Within BEEF-vdW, a neutral vacancy on the sulfur sublattice (site 1 of 5) in MgS₅SeZn₅ (space group P3m1, #156) (36-atom cell) is found to have a calculated max. energy gap near EF of 1.883 eV and a calculated E_gap (HOMO-LUMO) of 1.883 eV.
A substitutional rubidium impurity at the potassium site (6-fold site) in H₆K₃Re (space group Fm3̄m, #225) (1 in 12) was studied in r2SCAN0 (remark: doubtful), where its calculated max. energy gap near EF equals 2.391 eV and its calculated E_gap (HOMO-LUMO) equals 2.391 eV.
A substitutional silicon impurity at the aluminum site (next to 1 As and 3 P) in Al₂As₃Ga₅P₄ (space group R3m, #160) (1 in 6) was studied in DFT (r2SCAN), where its calculated max. energy gap near EF equals 1.323 eV and its calculated E_gap (HOMO-LUMO) equals 0.000 eV.
A substitutional antimony impurity at the selenium site (site 3 of 7) in Ga₇InSe₇Te (space group P3m1, #156) (1 in 21) was studied in r2SCAN+D3(BJ) (remark: doubtful: the moment doesn't fit the electron count, so bands are partly filled on this k-mesh), where its calculated max. energy gap near EF equals 0.310 eV and its calculated E_gap (HOMO-LUMO) equals 0.000 eV.
A substitutional nickel impurity at the copper site in CrCuO₃SSr₂ (space group P4/nmm, #129) (12.5% Ni) was studied in DFT (r2SCAN) (remark: doubtful: the run may have ended in a false, metastable or unconverged electronic or spin state), where its calculated max. energy gap near EF equals 0.826 eV and its calculated E_gap (HOMO-LUMO) equals 0.000 eV.
A substitutional tin impurity at the aluminum site (site 2 of 2) in Al₃As₇Ga₄ (space group P1, #1) (1 in 6) was studied in DFT (PBEsol), where its calculated max. energy gap near EF equals 0.665 eV and its calculated E_gap (HOMO-LUMO) equals 0.000 eV.
Within hybrid DFT (HSE06), Al4PAsSb2 (space group R3m) is found to have a calculated max. energy gap near EF of 1.261 eV and a calculated E_gap (HOMO-LUMO) of 1.261 eV.
A neutral krypton interstitial defect in Cl₆LiPbRb (space group P312, #149) (27-atom cell) was studied in DD-RSH-CAM (remark: doubtful), where its calculated max. energy gap near EF equals 4.580 eV.
Within AM05, rhombohedral BaCN₂ is found to have a calculated max. energy gap near EF of 2.483 eV and a calculated E_gap (HOMO-LUMO) of 2.483 eV.
Within hybrid DFT (HSE06), a substitutional phosphorus impurity at the tellurium site in AgInTe₂ (space group I4̄2d, #122) (1 in 16) is found to have a calculated max. energy gap near EF of 0.929 eV and a calculated E_gap (HOMO-LUMO) of 0.000 eV. Experimentally, undoped AgInTe2 (I-42d) has a band gap of 0.95 eV (photoconductivity).
CdSnO3 (space group Pnma) was studied in hybrid DFT (HSE06), where its calculated max. energy gap near EF equals 2.611 eV and its calculated E_gap (HOMO-LUMO) equals 2.611 eV. As measured, it has a band gap of 3.0 eV (powder).
A substitutional gold impurity at the aluminum site in w-AlN (1 in 36) was studied in DD-RSH-CAM, where its calculated max. energy gap near EF equals 2.482 eV, its calculated E_gap (HOMO-LUMO) equals 0.000 eV, its total magnetic moment per cell equals 2 Bohr magnetons and its maximum spin magnetic moment on a single atom equals 0.491 Bohr magnetons. Experimentally, undoped AlN (wurtzite, P63mc) has a band gap of 6.1 eV (0 K).
Within DD-RSH-CAM, CsGaH₄ (space group Pnma, #62) is found to have a calculated max. energy gap near EF of 8.167 eV and a calculated E_gap (HOMO-LUMO) of 8.167 eV.
Al₅InSb₆ (space group Cm, #8) was studied in DFT (PBEsol), where its calculated max. energy gap near EF equals 0.787 eV and its calculated E_gap (HOMO-LUMO) equals 0.787 eV.
Within DFT (r2SCAN), a substitutional gallium impurity at the lead site in AsPbRb (space group P6₃mc, #186) (1 in 8) is found to have a calculated max. energy gap near EF of 0.542 eV and a calculated E_gap (HOMO-LUMO) of 0.000 eV.
Within DSH, a neutral aluminum-on-indium antisite defect in Al₂BInN₄ (space group P4̄2m, #111) (32-atom cell) is found to have a calculated max. energy gap near EF of 4.043 eV and a calculated E_gap (HOMO-LUMO) of 4.043 eV.
Within DFT (r2SCAN), a substitutional gold impurity at the silicon site in 2H-CSi (space group P6₃mc, #186) (2.78% Au) is found to have a calculated max. energy gap near EF of 1.173 eV and a calculated E_gap (HOMO-LUMO) of 0.000 eV. Measurements on undoped CSi (2H, P63mc) find a band gap of 3.33 eV.
A neutral tin self-interstitial in O₇Si₂SnZn (space group C2/c, #15) (44-atom cell) was studied in hybrid DFT (HSE06), where its calculated max. energy gap near EF equals 2.586 eV and its calculated E_gap (HOMO-LUMO) equals 2.586 eV.
Within r2SCAN+D3(BJ), a neutral sulfur-on-bromine antisite defect in AlBrS (space group C2/m, #12) (36-atom cell) is found to have a calculated max. energy gap near EF of 3.445 eV and a calculated E_gap (HOMO-LUMO) of 0.000 eV.
A substitutional lithium impurity at the tantalum site in β-NOTa (space group P2₁/c, #14) (1 in 8) was studied in hybrid DFT (HSE06), where its calculated max. energy gap near EF equals 2.788 eV and its calculated E_gap (HOMO-LUMO) equals 2.788 eV. Measurements on undoped NOTa (P21/c) find a band gap of 2.5 eV (approximate value).
Within B3LYP, Ge3Si11 (space group Cm) is found to have a calculated max. energy gap near EF of 1.765 eV and a calculated E_gap (HOMO-LUMO) of 1.765 eV.
A substitutional indium impurity at the aluminum site in Al₂Se₃ (space group I4₁md, #109) (1 in 16) was studied in PBEsol+D3(BJ), where its calculated max. energy gap near EF equals 2.223 eV and its calculated E_gap (HOMO-LUMO) equals 2.223 eV. In experiments on undoped Al2Se3 (wurtzite, P63mc), the band gap is 3.1 eV (298 K).
BiLiSr (space group Pnma, #62) was studied in hybrid DFT (HSE06), where its calculated max. energy gap near EF equals 1.075 eV and its calculated E_gap (HOMO-LUMO) equals 1.075 eV.
A neutral Au-on-Al antisite in HfAuAl (space group F-43m) (48-atom cell) was studied in AM05, where its calculated max. energy gap near EF equals 0.427 eV and its calculated E_gap (HOMO-LUMO) equals 0.000 eV.
Within hybrid DFT (HSE06), a substitutional titanium impurity at the strontium site in cubic perovskite O₃SiSr (1 in 8) (remark: doubtful) is found to have a calculated max. energy gap near EF of 2.922 eV, a calculated E_gap (HOMO-LUMO) of 2.030 eV, a total magnetic moment per cell of 2 Bohr magnetons and a maximum spin magnetic moment on a single atom of 1.702 Bohr magnetons.
Within hybrid DFT (HSE06), a nanosheet of Se₆TaTiZr is found to have a calculated max. energy gap near EF of 0.281 eV and a calculated E_gap (HOMO-LUMO) of 0.000 eV.
Within LDA+U, chalcopyrite AlCuTe₂ is found to have a calculated max. energy gap near EF of 1.277 eV and a calculated E_gap (HOMO-LUMO) of 1.277 eV. In experiments on it, the band gap is 2.06 eV (approximate).
A substitutional niobium impurity at the zinc site (site 2 of 2) in α-O₈V₂Zn₃ (1 in 6) was studied in PBEsol0, where its calculated max. energy gap near EF equals 1.670 eV, its calculated E_gap (HOMO-LUMO) equals 1.424 eV, its total magnetic moment per cell equals 3 Bohr magnetons and its maximum spin magnetic moment on a single atom equals 0.894 Bohr magnetons. In experiments on undoped O8V2Zn3 (Cmce), the band gap is 2.96 eV (powder, UV-vis absorption edge with integrating sphere).
Within hybrid DFT (HSE06), a neutral vacancy on the hydrogen sublattice (site 1 of 2) in BrCs₅H₄ (space group C2/m, #12) (30-atom cell) is found to have a calculated max. energy gap near EF of 2.603 eV, a calculated E_gap (HOMO-LUMO) of 0.968 eV, a total magnetic moment per cell of 1 Bohr magnetons and a maximum spin magnetic moment on a single atom of 0.018 Bohr magnetons.
Within hybrid DFT (HSE06), In3PAs2 (space group P21) is found to have a calculated max. energy gap near EF of 0.757 eV and a calculated E_gap (HOMO-LUMO) of 0.757 eV. When In3PAs2 (alloy, F-43m) is measured, the band gap is 0.7 eV (0 K, transmission edge and photoluminescence).
Within r2SCAN+D3(BJ), Hf₃S₉SeZr₂ (space group P3m1, #156) is found to have a calculated max. energy gap near EF of 0.765 eV and a calculated E_gap (HOMO-LUMO) of 0.765 eV.
A substitutional mercury impurity at the gallium site (site 3 of 3) in AlAs₇Ga₆ (space group I4̄m2, #119) (16.7% Hg) was studied in hybrid DFT (HSE06), where its calculated max. energy gap near EF equals 0.553 eV and its calculated E_gap (HOMO-LUMO) equals 0.000 eV.